Simulation summary

rhombohedral Y-Co-Al compound Y2Co3Al [No. 166] by HSE -> volume 15.6 Å³ per atom
orthorhombic Al2PAsO8 [No. 65], +3.6% shear strain between [001] and [100] by PET-MAD-S 1.6 (machine-learned potential) (remark: without LO-TO splitting) -> highest zone-center phonon frequency 888 cm⁻¹
rhombohedral calcium nickel arsenide (Ca2Ni3As) [No. 166], on the lattice of Ca2Rh3As by SevenNet-l3i5 (machine-learned potential) -> lowest optical phonon at the zone centre (negative if imaginary) -46.23 cm⁻¹
orthorhombic cadmium zinc selenide (Cd3ZnSe4) [No. 38], +3.6% shear strain between [010] and [100] by PET-OMat-S (machine-learned potential) -> lowest optical phonon at the zone centre (negative if imaginary) 34.88 cm⁻¹
Ni6SiAs [P4/mmm] by HSE (remark: doubtful: the average over energy may be far from the value at the Fermi level itself, and can even change the other way) -> density of states within about 0.2 eV of the Fermi level 0.299 states/eV per atom
Cd2Hg3Te5 [R3m] by r²SCAN -> lowest optical phonon at the zone centre (negative if imaginary) 16.35 cm⁻¹, mean lattice thermal conductivity at 300 K 1.182 W/(m K), lattice thermal conductivity across the c axis at 300 K 1.304 W/(m K), mean lattice thermal conductivity at 300 K with a single isotope of each element 1.187 W/(m K) [expt.: Hg0.6Cd0.4Te (alloy, F-43m): thermal conductivity = 0.924 W/(m K) (298 K, laser flash)]
rhombohedral GeSi8C [No. 160], +0.5% biaxial strain in the (10-10) plane by HSE -> volume 18.5 Å³ per atom
tetragonal Au-Ag-Zn compound AuAg2Zn [No. 123] by WC -> density of states within about 0.2 eV of the Fermi level 0.287 states/eV per atom, mean Fermi velocity 11.19 10⁵ m/s
rhombohedral rubidium rhenium chloride (RbReCl6) [No. 148], -0.5% biaxial strain in the (10-10) plane by SevenNet-0 (machine-learned potential) -> lowest optical phonon at the zone centre (negative if imaginary) 26.16 cm⁻¹
tetragonal Y-Ru-In compound Y3Ru2In [No. 123] by SevenNet-l3i5 (machine-learned potential) -> bulk modulus 78 GPa
chalcopyrite MgSiP2, +1% uniaxial strain along [110] by BLYP -> volume 22.0 Å³ per atom [expt.: unstrained MgSiP2 (I-42d): volume = 20.65 Å³/atom (diffraction)]
tetragonal niobium arsenide (NbAs) [No. 109], -1% biaxial strain in the (110) plane by CHGNet 0.3.0 (machine-learned potential) -> energy relative to the unstrained cell 1.691 meV/atom, mean in-plane stress, positive in tension -1.500 GPa